AlRhF6 (R-3, No. 148), uniaxial strain ε = +3% along [1-100]
functional: MACE-MPA-0+D3(BJ) (machine-learned potential)
cell volume per atom: 11.8 Å^3/atom

Mg4Pd3AuAl2 (C2, No. 5)
functional: EAM (force field)
remark: doubtful: it relaxed to a cell whose proportions differ from the given one's by over 8%
cell volume per atom: 19.4 Å^3/atom

TiS (P63/mmc), -1.6% biaxial strain in the (10-10) plane
functional: MACE-MPA-0 (machine-learned potential)
cell volume per atom: 14.6 Å^3/atom
observed: unstrained TiS (P63/mmc): volume 15.18 Å³/atom (diffraction)

Cd2Mg2S3Se (Pmm2, No. 25), at 3 gigapascals
functional: DFT-LDA
cell volume per atom: 23.1 Å^3/atom

SnCu (Cmcm, No. 63)
functional: TPSS
cell volume per atom: 18.1 Å^3/atom
observed: SnCu (P63/mmc): volume 19.33 Å³/atom (diffraction)

MgHg3S2Te2 (Pm, No. 6)
functional: HISS+SOC
cell volume per atom: 29.0 Å^3/atom

Li5H4F (R-3m, No. 166)
functional: AM05
cell volume per atom: 8.1 Å^3/atom

Ti6O (P-31m)
functional: TPSS
cell volume per atom: 15.0 Å^3/atom
observed: volume 15.43 Å³/atom (diffraction)

Ca3GaO (Pm-3m), +1.6% biaxial strain in the (001) plane
functional: MACE-MPA-0 (machine-learned potential)
cell volume per atom: 22.6 Å^3/atom

Sc3O (P6_322, No. 182)
functional: SevenNet-0 (machine-learned potential)
cell volume per atom: 17.5 Å^3/atom

B1 YN, uniaxial strain ε = -3% along [001]
functional: optB88-vdW
cell volume per atom: 14.4 Å^3/atom
observed: unstrained YN (Fm-3m): volume 14.65 Å³/atom (diffraction)

chalcopyrite-ordered InGaAs2
functional: r²SCAN
cell volume per atom: 25.5 Å^3/atom

CaIn2O4 (Cmcm), +1% biaxial strain in the (100) plane
functional: BLYP
cell volume per atom: 14.0 Å^3/atom

Ga5P2Sb3 (R3m, No. 160)
functional: GAM
cell volume per atom: 27.1 Å^3/atom

Y2AgSi (Amm2, No. 38)
functional: SCAN
cell volume per atom: 23.5 Å^3/atom

Sn7Ge (Cm, No. 8), at 6 gigapascals
functional: GGA-PBEsol
cell volume per atom: 29.9 Å^3/atom

LaAuZn2Ge (I4mm, No. 107)
functional: GGA-PBEsol
cell volume per atom: 19.6 Å^3/atom

Hg7Se5Te2 (R3m, No. 160)
functional: r²SCAN
cell volume per atom: 31.2 Å^3/atom

C3BrN (P2_1/m, No. 11)
functional: r2SCAN+D3(BJ)
cell volume per atom: 18.6 Å^3/atom

AgIn2NiSb2 (F222, No. 22)
functional: MACE-MPA-0 (machine-learned potential)
cell volume per atom: 21.9 Å^3/atom

MgZnS2 (P3m1, No. 156), (0001) in-plane biaxial strain of +2.4%
functional: r²SCAN
cell volume per atom: 21.7 Å^3/atom

CdSnZn2Te4 (C2/m)
functional: GGA-PBEsol
cell volume per atom: 25.5 Å^3/atom

Cs2FeCdC6N6 (Fm-3m), at 2 GPa
functional: GGA-PBEsol
cell volume per atom: 18.4 Å^3/atom

ZnPS3 (R-3, No. 148)
functional: PBEsol+D3(BJ)
cell volume per atom: 18.3 Å^3/atom